orthorhombic lanthanum scandate (Pnma, No. 62) ((001) plane strained biaxially by +1.6%) was studied in HSE06, where its volume equals 13.5 Å³/atom. As measured, unstrained LaScO3 (Pnma) has a volume of 13.31 Å³/atom (diffraction).

Within PBEsol+DMFT, Ca2MoInN (P4/mmm) is found to have a largest lasting moment of a d shell in the paramagnet of 1.323 μB, a largest instantaneous moment of a d shell of 2.189 μB and a mass enhancement of the quasiparticles of 2.644.

Al4CoIr2 (R-3m, No. 166) was studied in MACE-MPA-0 (machine-learned potential), where its elastic constant C44 equals 77.49 GPa, its Poisson's ratio (Hill average) equals 0.289, its longitudinal speed of sound in a polycrystal equals 5.745 km/s, its transverse speed of sound in a polycrystal equals 3.130 km/s and its elastic Debye temperature equals 425.4 K.

Ag4La3LuO4 (I4mm, No. 107) was studied in AM05, where its density of states within about 0.4 eV of the Fermi level equals 0.240 states/eV per atom.

Within r2SCAN, In4SSe (C2/m) (+2% biaxial strain in the (001) plane) is found to have a lowest optical phonon at the zone centre (negative if imaginary) of 38.28 cm⁻¹.

coesite (silica) ((100) plane strained biaxially by +2.4%) was studied in r2SCAN, where its energy relative to the unstrained cell equals 8.805 meV/atom and its mean in-plane stress, positive in tension equals 4.950 GPa.

Within PBEsol, Mg2Se4Si (I-42m, No. 121) is found to have a bulk modulus of 29 GPa.

Within PET-OMat-S+D3(BJ) (machine-learned potential), beta-InSe (P63/mmc) (+2% uniaxial strain along [1-100]) is found to have an energy relative to the unstrained cell of 1.901 meV/atom and a uniaxial stress, positive in tension of 1.027 GPa.

Within DD-RSH-CAM, SbScSe3 (P2_1/m, No. 11) (uniaxially strained by -1% along [100]) is found to have a computed band gap of 1.19 eV.

Within AM05, alpha-lithium oxide ((110)-plane biaxial strain: +2.4%, cell clamped out of plane) is found to have an energy relative to the unstrained cell of 5.325 meV/atom and a mean in-plane stress, positive in tension of 4.362 GPa.

Within r2SCAN, Ca2HgZnS4 (R3m) is found to have a formation energy of -1.31 eV/atom.

Within PBEsol, Al3CoTa2 (R-3m, No. 166) is found to have a lowest optical phonon at the zone centre (negative if imaginary) of 106.3 cm⁻¹, a resistivity from phonons at 300 K (in the basal plane) of 39.69 μΩ cm, a resistivity from phonons at 300 K (along c) of 32.34 μΩ cm, an electron-phonon coupling constant λ of 0.379 and an electrons' mean free path at 300 K of 3.784 nm.

Hf3N4V (Pmm2, No. 25) was studied in r2SCAN, where its formation energy equals -1.62 eV/atom.

Within SevenNet-l3i5 (machine-learned potential), Br2INa (R-3m, No. 166) is found to have a formation energy of -0.94 eV/atom.

Within PET-OMAD-S (machine-learned potential), W4MoC5 (Amm2) is found to have a bulk modulus of 359 GPa.

Within LAK, PbCl2 (P21/m) (+1% biaxial strain in the (100) plane) is found to have a computed smallest direct gap of 4.280 eV. Experiment gives unstrained PbCl2 (orthorhombic, Pnma) a band gap of 4.86 eV (5 K, from n=1 and n=2 excitons, assumed hydrogenic, exciton series).

Within r²SCAN+rVV10, CrSeTe (P3m1) is found to have a magnetic moment of 0.82 μB/atom.

Within vdW-DF3-opt2, 1T-TiSe2 (P-3m1) (+3.6% uniaxial strain along [11-20]) is found to have a density of states within about 0.2 eV of the Fermi level of 0.310 states/eV per atom, a mean Fermi velocity of 3.272 10⁵ m/s, an energy relative to the unstrained cell of 8.871 meV/atom and a uniaxial stress, positive in tension of 3.613 GPa.

Within MS0, kesterite-type Cu2MgSe4Sn is found to have a volume of 23.9 Å³/atom.

Zn4LaCd (P4/mmm) was studied in HSE06, where its volume equals 19.9 Å³/atom.

BaLaSb2Zn2 (P-3m1, No. 164) was studied in PBEsol, where its resistivity times mean free path, ρλ (in the basal plane) equals 22.34 10⁻¹⁶ Ω m², its Poisson's ratio (Hill average) equals 0.216, its longitudinal speed of sound in a polycrystal equals 3.891 km/s, its transverse speed of sound in a polycrystal equals 2.341 km/s and its elastic Debye temperature equals 255.9 K.

Within PBEsol, BaAlIn2Ge (Imm2) is found to have a lowest optical phonon at the zone centre (negative if imaginary) of 38.49 cm⁻¹, an electron-phonon coupling constant λ of 0.532 and an electrons' mean free path at 300 K of 6.629 nm.

potassium hexafluororuthenate(V) (R-3, No. 148) was studied in HSE06 (remark: without LO-TO splitting), where its highest zone-center phonon equals 679 cm-1.

Within r2SCAN, CdPbSe2 (C2/m) is found to have a longitudinal speed of sound in a polycrystal of 3.468 km/s, a transverse speed of sound in a polycrystal of 1.830 km/s and an elastic Debye temperature of 205.1 K.

dinickel boride (I4/mcm, No. 140) (uniaxially strained by -2.4% along [001]) was studied in r2SCAN, where its volume equals 8.4 Å³/atom. When unstrained Ni2B (I4/mcm) is measured, the volume is 8.82 Å³/atom (diffraction).

Within DD-PBE0, AgSe4Sr2Y (P2/m, No. 10) (P = 2 GPa) is found to have a computed band gap of 1.65 eV.

Within r2SCAN, AgLaLi2P2 (P-3m1, No. 164) (at the lattice parameters of NaLi2LaP2) is found to have a computed band gap of 0.78 eV.

Within optB88-vdW, LiAgAsCl6 (C2) (remark: doubtful: the average over energy may be far from the value at the Fermi level itself, and can even change the other way) is found to have a density of states within about 0.2 eV of the Fermi level of 0.446 states/eV per atom.

Al2Se2SrTe2 (Pnc2, No. 30) was studied in PBE0, where its computed smallest direct gap equals 3.773 eV.

Within mBEEF, CsLiPdO2 (C2/m) is found to have a volume of 18.8 Å³/atom.

Ga3AlPAs3 (Amm2) (+1.5% biaxial strain in the (001) plane) was studied in LAK (remark: doubtful: the cell may not be fully relaxed), where its computed band gap equals 1.38 eV.

Within WC, Hf2O6Ti (P-31m, No. 162) is found to have a computed band gap of 2.26 eV.